Computed values

| Crystal | Symmetry | System | Method | Remark | Result | expt. |
|---|---|---|---|---|---|---|
| Na2LiCoH6(11-20) surface | P-3m1 | 10.0 Å thick layer | HISS | - | ionization energy 6.7 eV | - |
| TiAl2 | P63/mmc | neutral Ti vacancy, supercell of 36 atoms, under titanium-rich conditions | DFT-HSE06 | doubtful: it includes the strain energy of another functional's geometry | E_f 3.2 eV | - |
| Ca2CuO3 | Immm | (100) surface, 6.5 Å film | HSEsol | - | computed Eg 0.0 eV | bulk Ca2CuO3 (Immm): band gap 1.7 eV (electron spectroscopy) |
| CuAuO2(10-10) surface | P63/mmc | 10.3 Å thick layer | HISS | doubtful: this k-mesh is coarse for a metal | work function 6.6 eV | - |
| ordered Sr0.5Ca0.5TiO3 | I-42m | - | DFT-HSE06 | - | computed direct gap Eg,dir 3.667 eV | - |
| elpasolite K2NaCrF6 | - | - | DFT-HSE06 | - | computed largest energy gap near the Fermi level 5.905 eV; computed energy gap between occupied and unoccupied states 5.905 eV; maximum local spin moment 2.573 μB | - |
| PtNi5Al6 | Cmmm | - | MGGAC | - | electronic DOS in a window of about ±0.4 eV centered on the Fermi energy 0.416 states/eV per atom | - |
| CdRh2O4 | Fd-3m | neutral Rh vacancy, 28-atom cell | DFT-PBEsol | doubtful: the moment doesn't fit the electron count, so bands are partly filled on this k-mesh | total spin magnetic moment of the cell 0.792 μB; maximum local spin moment 0.136 μB | - |